Simulation summary

Calculations on Al8P7As (R3, #146) with GGA-PBEsol yield a hole effective mass (harmonic mean over directions) of 0.296 m₀.
With GGA-PBE, we obtain for WMoN2 (P-3m1, #164) (+1.5% shear strain between [0001] and [1-100]) an average DOS within approximately ±0.2 eV of the Fermi level of 0.450 states/eV per atom, a mean Fermi speed of 7.179 10⁵ m/s, an energy relative to the unstrained structure of 1.923 meV per atom and a shear stress of 4.057 GPa.
Calculations on alpha-sodium hydroxide (started as Cmcm) with SevenNet-l3i5+D3(BJ) (machine-learned potential) yield a cell volume per atom of 10.5 Å^3/atom. In the lab, NaOH (P21/m) shows a volume of 10.98 Å³/atom (diffraction).
With r²SCAN, we obtain for NbWMo2 (Cmm2) (-3% uniaxial strain along [100]) an average DOS within approximately ±0.2 eV of the Fermi level of 0.447 states/eV per atom and a mean Fermi speed of 7.414 10⁵ m/s.
Calculations on corundum-type titanium sesquioxide with GFN1-xTB (tight binding) yield an average DOS within approximately ±0.2 eV of the Fermi level of 1.807 states/eV per atom and a relative energy vs. the Pnma polymorph of -127.8 meV per atom.
Calculations on a sheet of GeNBr with HSE yield a calculated E_gap of 2.62 eV.
Calculations on Nb2CN (P4/mmm) (+3% uniaxial strain along [100]) with PET-OMat-S (machine-learned potential) yield a cell volume per atom of 11.4 Å^3/atom.
With GGA-PBEsol, we obtain for MgCd2Se3 (P2_1, #4) (-0.5% uniaxial strain along [010]) (remark: doubtful: it relaxed to a cell whose proportions differ from the given one's by over 8%) a calculated E_gap of 1.16 eV.
With revPBE, we obtain for cubic BZO (+1.2% uniaxial strain along [111]) a hole effective mass (harmonic mean over directions) of 1.274 m₀, an energy relative to the unstrained structure of 1.340 meV per atom and an axial stress under uniaxial loading (tensile positive) of 2.522 GPa.
Calculations on ScPb2NbO6 (Pmm2, #25) with LDA (remark: doubtful) yield a hole effective mass (harmonic mean over directions) of 0.555 m₀.
With GLLB-SC, we obtain for water (P4_2nm, #102) (remark: doubtful) a hole effective mass (harmonic mean over directions) of 2.678 m₀.
With HSE06@PBE, we obtain for Cs3BiSbBr9 (P3m1) a calculated E_gap of 2.75 eV.